Computed values

| compound | space group | experiment | functional | average volume per atom [Å³/atom] |
|---|---|---|---|---|
| Mn1 Sc5 Si2 | Cmcm, No. 63 | - | PBE | 20 |
| Br6 In1 Rb2 Tl1 | Fm-3m, No. 225 | - | r2SCAN+rVV10 | 38 |
| Ca1 Ge1 Sr1 | Pnma, No. 62 | volume 30.77 Å³/atom (diffraction) | r2SCAN | 34 |
| Bi4 Se2 Te1 | R-3m, No. 166 | - | r2SCAN+D4 | 32 |
| CsRb4Br5 | Cmcm | - | r2SCAN+rVV10 | 43 |
| LuAgS2 | I41md | - | r2SCANh | 21 |
| Co2 Ge1 Mn2 Si1 | Pmc2_1, No. 26 | - | r2SCAN | 12 |
| Be2 Pd3 U1 | P6/mmm, No. 191 | - | PBE | 15 |